Computed values

| crystal | symmetry | system | theory | result | measured |
|---|---|---|---|---|---|
| Ga1 Se1 | - | substitutional Si impurity at the Ga site (Si(Ga)) in a sheet, in-plane εxx = εyy = +2%, 1/18 substitution | HSE | calculated widest gap near the Fermi level 2.055 eV; calculated gap between filled and empty levels 0.000 eV; largest spin moment on one atom 0.080 μB | - |
| alpha-GeSe | Pnma | two-dimensional (2D) nanosheet, 3 monolayers | DFT-LDA | ionization potential 4.85 eV | GeSe (orthorhombic layered, Pnma): ionisation energy = 5.48 eV (XPS) |
| Li4H8O4Br3Cl | Pm | - | GGA-PBEsol | lattice constant a 5.527 Å; lattice constant b 7.697 Å; lattice constant c 5.578 Å; density 2.625 g/cm³; mean distance to the nearest neighbour 1.452 Å; β of the conventional cell 91.06 ° | - |
| RbSn2P3O12 | R-3 | In substituting for Sn (site 2 of 2), 1 in 4 | GGA-PBEsol | net spin moment of the cell 1 μB; largest spin moment on one atom 0.060 μB | - |
| Li2 N8 Pd3 S1 | R-3m | - | RPBE | density of states within about 0.4 eV of the Fermi level 0.591 states/eV per atom | - |
| La1 Mn2 Si2 | I4/mmm | - | PET-OMat-S (machine-learned potential) | energy of formation -0.57 eV per atom | - |
| hcp Zn | - | (10-10) facet, 13.7 Å thick | RPBE | calculated band gap 0.00 eV | bulk Zn (P63/mmc): band gap = 0 eV (a metal, no gap) |
| tetragonal SrTiO3 | I4/mcm | neutral Ti vacancy (V(Ti)), supercell size: 40 atoms | PBE0 | calculated widest gap near the Fermi level 1.881 eV; calculated gap between filled and empty levels 0.000 eV; largest spin moment on one atom 0.471 μB | SrTiO3 (perovskite, I4/mcm): band gap = 3.25 eV (single crystal, 8 K, time-gated photoluminescence) |